Simulation summary

MgZn2SSe2 in P3m1; GW (G0W0 from PBE); calculated band gap: 2.72 eV
zinc blende BP; LDA; ΔHf: -0.45 eV atom⁻¹ [observed: formation enthalpy = -115 kJ/mol (give or take 0.024, from β-rhombohedral boron and white phosphorus, at 298 K, by fluorine combustion calorimetry)]
CoTe (cobalt telluride) in P63/mmc, ε_biax = +0.75% in the (0001) plane; MACE-MPA-0 (machine-learned potential); energy relative to the unstrained structure: 1.330 meV atom⁻¹; average in-plane normal stress (+ tensile, − compressive): 1.589 GPa
TiTaAl6 intermetallic in Cmmm, ε_biax = -3% in the (010) plane; r²SCAN; D(E) averaged from about 0.2 eV below to about 0.2 eV above EF: 0.237 states/eV per atom; energy relative to the unstrained structure: 30.87 meV atom⁻¹; average in-plane normal stress (+ tensile, − compressive): -11.14 GPa